## NbAu (space group No. 123)
MS2 results
calculated E_g: 0.00 eV

## W2Si3C5 (space group No. 160)
PET-OMAD-S (machine-learned potential) results
lowest q = 0 optical phonon frequency ν_opt (minus sign if imaginary): 59.78 cm^-1

## CsK2I3 (space group No. 164), lattice parameters set to RbK2I3 values
HSE06+BSE results
index of refraction at 589 nm (excitons included): 1.944

## FeGe2 (space group P42/mnm)
r²SCAN results
remark: without LO-TO splitting
highest-frequency Γ mode without LO–TO splitting: 356 cm^-1

## Na2Ag2Al (space group No. 71)
HSE results
cell volume per atom: 23.8 A^3/atom

## InGaAl2P2Sb2 (space group No. 3), -1.2% biaxial strain parallel to (001)
M06 results
calculated E_g: 1.47 eV

## Nb3Au2 (space group I4/mmm), +1.2% biaxial strain in the (001) plane
mBEEF results
cell volume per atom: 17.4 A^3/atom
expt.: unstrained Nb3Au2 (I4/mmm): volume 17.34 Å³/atom (diffraction)

## Cd6Se2TeS3 (space group No. 1)
PET-MAD-S 1.6 (machine-learned potential) results
remark: without LO-TO splitting
highest-frequency Γ mode without LO–TO splitting: 273 cm^-1

## AuInTe2 (space group P1), -0.8% biaxial strain in the (001) plane
MS0 results
avg. in-plane stress (+ = tension): -0.246 GPa

## Mg4HfAg (space group No. 123)
GGA-PBEsol results
ΔH_f: -0.03 eV/atom

## Ga3AlAs2Sb2 (space group No. 156)
PET-OMat-S (machine-learned potential) results
ΔH_f: -0.24 eV/atom

## TiAgInSn (space group Pmmm)
PET-OMAD-S (machine-learned potential) results
lowest q = 0 optical phonon frequency ν_opt (minus sign if imaginary): 87.15 cm^-1